Computed values

body-centered cubic tungsten, uniaxial strain ε = -1.5% along [111] by GFN1-xTB (tight binding) -> volume per atom 17.0 A^3/atom; vs experimental value: unstrained W (Im-3m): volume = 15.85 Å³/atom (diffraction)
VCu$_3$ (space group Fm$\bar{3}$m, cubic) by DFT (r2SCAN) -> density of states within about 0.2 eV of the Fermi energy 0.534 states/eV per atom, ⟨v$_F$⟩ 2.936 10⁵ m/s, Voigt–Reuss–Hill shear modulus 58.92 GPa, Young's modulus (Voigt–Reuss–Hill average) 159.4 GPa, elastic modulus C$_{11}$ 200.6 GPa, elastic modulus C$_{12}$ 170.3 GPa
AlB2-type chromium diboride by DFT (PBEsol) -> elastic modulus C$_{12}$ 189.4 GPa, elastic modulus C$_{13}$ 220.6 GPa, elastic modulus C$_{33}$ 246.3 GPa, elastic modulus C$_{44}$ 185.3 GPa, max. atomic spin moment m$_s$ 0.457 μ_B, ν$_H$ 0.270; vs experimental value: C12 = 117.3 GPa (single crystal, 300 K, rectangular parallelepiped resonance), C13 = 119.7 GPa (single crystal, 300 K, rectangular parallelepiped resonance), C33 = 343.3 GPa (single crystal, 300 K, rectangular parallelepiped resonance), C44 = 143.1 GPa (single crystal, 300 K, rectangular parallelepiped resonance), ordered moment = 0.5 μB (hexagonal C32 (AlB2-type), single crystal, for Cr, neutron scattering), Poisson's ratio = 0.207 (300 K, Hill average of measured elastic constants)
BaFeRhO$_6$ (space group P312, trigonal), pressure: 1.5 GPa by MACE-MPA-0 (machine-learned potential) -> volume per atom 15.0 A^3/atom